Simulation summary

orthorhombic Ti₃WPd₂ (space group Cmmm) was studied in DFT (PBEsol), where its lowest optical phonon at the zone centre (negative if imaginary) equals 100.8 cm⁻¹.
Within r2SCAN meta-GGA, tetragonal RbAgSe (space group P4/nmm) is found to have an energy of formation of -0.78 eV/atom.
scheelite LuVO₄ (-1% biaxial strain in the (110) plane) was studied in DFT (PBEsol) (remark: without LO-TO splitting), where its top optical phonon equals 836 cm-1. As measured, unstrained LuVO4 (I41/a) has a highest zone-centre phonon of 830 cm⁻¹ (Raman).
orthorhombic CoPdNi₄ (space group Cmmm) was studied in PBEsol+SOC, where its density of states within about 0.2 eV of the Fermi level equals 1.458 states/eV per atom, its largest spin moment on one atom equals 1.843 μB and its largest orbital moment on one atom, in size equals 0.100 μB.
tetragonal CaAl₂S₄ (space group P-42m) was studied in DFT-LDA, where its volume equals 23.7 Å³/atom.
tetragonal SrMnSn (space group P4/nmm) was studied in rev-vdW-DF2+SOC (remark: not the ground state), where its net moment equals 1.26 μB/atom.
tetragonal Sc₂NbAlC (space group P4/mmm) (on the lattice of Sc2ZrAlC) was studied in rev-vdW-DF2, where its density of states within about 0.2 eV of the Fermi level equals 0.588 states/eV per atom.
Within EAM (force field), tetragonal WPt₂Cu (space group P4/mmm) (+1.5% biaxial strain in the (100) plane, other dimensions held) is found to have an energy relative to the unstrained cell of 8.383 meV/atom and a mean in-plane stress, positive in tension of 5.852 GPa.